Calculated properties

r2SCAN+U run on K2LiFeF6 (No. 123) finished: atomic volume = 13.0 A^3/atom
r2SCAN+U run on Li2CoAlO4 (No. 91) finished: atomic volume = 7.9 A^3/atom
r2SCAN+rVV10 run on PdSiBr7 (No. 2) finished: atomic volume = 31.6 A^3/atom
r2SCANh run on RbLaAlF7 (No. 4) finished: atomic volume = 14.7 A^3/atom
rev-vdW-DF2 run on scandium oxyfluoride (No. 59) finished: atomic volume = 11.9 A^3/atom; vs expt.: ScOF (P21/c): volume 11.46 Å³/atom (diffraction)
r2SCAN+U run on V8O9 (P-1) finished: atomic volume = 10.2 A^3/atom
r2SCAN meta-GGA run on RbKCdBr4 (No. 63) finished: atomic volume = 40.9 A^3/atom
r2SCAN meta-GGA run on Li5In (No. 191) finished: atomic volume = 18.8 A^3/atom
r2SCAN meta-GGA run on lanthanum diantimonide (No. 129) finished: atomic volume = 31.1 A^3/atom
DFT (PBE) run on PrSiB3 (No. 47), no spin finished: atomic volume = 13.3 A^3/atom
DFT (PBE) run on Ni3Sn2S2 (R-3m) finished: atomic volume = 16.9 A^3/atom; vs expt.: volume 16.25 Å³/atom (diffraction)
r2SCAN meta-GGA run on VSO4 (No. 63) finished: atomic volume = 11.4 A^3/atom
r2SCANh run on LiMgBN2 (No. 119) finished: atomic volume = 12.5 A^3/atom
r2SCAN meta-GGA run on PuC (I4/mmm) finished: atomic volume = 16.0 A^3/atom
r2SCAN meta-GGA run on Cs3MnO3 (P-1) finished: atomic volume = 23.6 A^3/atom
r2SCAN+U run on CaFeF6 (No. 2) finished: atomic volume = 13.8 A^3/atom
r2SCAN meta-GGA run on LaRuAuP2 (No. 129) finished: atomic volume = 18.8 A^3/atom
r2SCAN meta-GGA run on Sr2Bi2Fe4O11 (No. 38) finished: atomic volume = 13.1 A^3/atom
r2SCAN+rVV10 run on Cs2BeHBr3 (No. 14) finished: atomic volume = 31.6 A^3/atom
r2SCAN+rVV10 run on cesium titanium trichloride (No. 194) finished: atomic volume = 27.1 A^3/atom
r2SCAN meta-GGA run on ScNi3Be2 (No. 191) finished: atomic volume = 11.3 A^3/atom
DFT (PBEsol) run on SrZnH4 (No. 11) finished: atomic volume = 11.4 A^3/atom
DFT (PBE) run on Na2PtO3 (No. 15) finished: atomic volume = 11.5 A^3/atom; vs expt.: Na2PtO3 (Fddd): volume 11.17 Å³/atom (diffraction)
DFT (PBE) run on TaOs2 (No. 227) finished: atomic volume = 16.1 A^3/atom